First-principles data

At the SevenNet-l3i5 (machine-learned potential) level, MoNb<sub>4</sub>N<sub>5</sub> [R-3m, #166] shows a volume per atom of 10.9 Å³ per atom.
At the PET-MAD-S 1.6 (machine-learned potential) level, sulvanite-type Cu3TaSe4 [P-43m] shows a volume per atom of 22.8 Å³ per atom.
According to PBEsol, Ta2NbGe6 [C222] has a volume per atom of 15.8 Å³ per atom.
According to PBEsol, LuAgZnP2 [P3m1] has a volume per atom of 18.1 Å³ per atom.
According to SCAN, wurtzite AlN [P63mc] has a volume per atom of 10.4 Å³ per atom. In the lab, it shows a volume of 10.43 Å³/atom (diffraction).
According to SevenNet-l3i5 (machine-learned potential), Hf2CoNi3Si4 [C222] (-1.5% biaxial strain in the (100) plane) has a volume per atom of 13.4 Å³ per atom.
According to r2SCAN, Sc<sub>3</sub>InO<sub>6</sub> [Pm, #6] (under an applied pressure of 8 GPa) has a volume per atom of 12.1 Å³ per atom.
According to PET-OMAD-S (machine-learned potential), ordered Cd<sub>0.75</sub>Hg<sub>0.25</sub>Te [Cm, #8] (-1.5% isotropic strain within the (010) plane) has a volume per atom of 33.9 Å³ per atom.
At the PET-OMat-S (machine-learned potential) level, ordered Ge<sub>0.5</sub>Si<sub>2.5</sub>N<sub>4</sub> [Pm, #6] (+0.5% isotropic strain within the (010) plane) shows a volume per atom of 11.0 Å³ per atom.
At the LDA level, 24R-silicon carbide [R3m, #160] (uniaxially strained by +1.5% along [0001]) shows a volume per atom of 10.3 Å³ per atom. When unstrained SiC (24-layer polytype, R3m) is measured, the volume is 10.37 Å³/atom (diffraction).
According to PET-OMAD-S (machine-learned potential), WHfO<sub>5</sub> [I4mm, #107] (under an applied pressure of 10 GPa) has a volume per atom of 17.3 Å³ per atom.
At the GFN1-xTB (tight binding) level, WPtS4 [P-6m2] (+2% biaxial strain in the (0001) plane) shows a volume per atom of 17.2 Å³ per atom.
According to PET-MAD-S 1.6 (machine-learned potential), Al<sub>3</sub>Cu [Pm-3m, #221] has a volume per atom of 14.5 Å³ per atom.
At the LDA level, CdSn5Se6 [Cmm2] shows a volume per atom of 25.8 Å³ per atom.
At the PBE+U level, Co2Sb2O7 [Fd-3m] shows a volume per atom of 11.9 Å³ per atom.
According to PBEsol, half-Heusler PtTiGe has a volume per atom of 17.3 Å³ per atom.
At the LDA level, ordered Ti<sub>0.5</sub>Hf<sub>0.5</sub>Si [Pmmm, #47] shows a volume per atom of 15.2 Å³ per atom.
According to LDA, MnCdTe<sub>2</sub> [Pmn2<sub>1</sub>, #31] (remark: not the ground state) has a volume per atom of 31.5 Å³ per atom.
At the PBE level, CuLi<sub>3</sub>O<sub>3</sub> [P4<sub>2</sub>/mnm, #136] (-1.5% isotropic strain within the (001) plane) shows a volume per atom of 9.8 Å³ per atom.
At the PBE level, Al3PAsSb [Cm] (+1.5% biaxial strain in the (001) plane) shows a volume per atom of 25.1 Å³ per atom.
According to PBE, CdMgZn2Se4 [P-42m] (+0.8% biaxial strain in the (110) plane) has a volume per atom of 26.1 Å³ per atom.
At the PBEsol level, CsPt2Se3 [R-3m] shows a volume per atom of 28.1 Å³ per atom.
At the vdW-DF level, HgGeN<sub>2</sub> [P-6m2, #187] shows a volume per atom of 18.4 Å³ per atom.
At the PBEsol level, Ni2PAs [Amm2] (+4.5% uniaxial strain along [010]) shows a volume per atom of 13.2 Å³ per atom.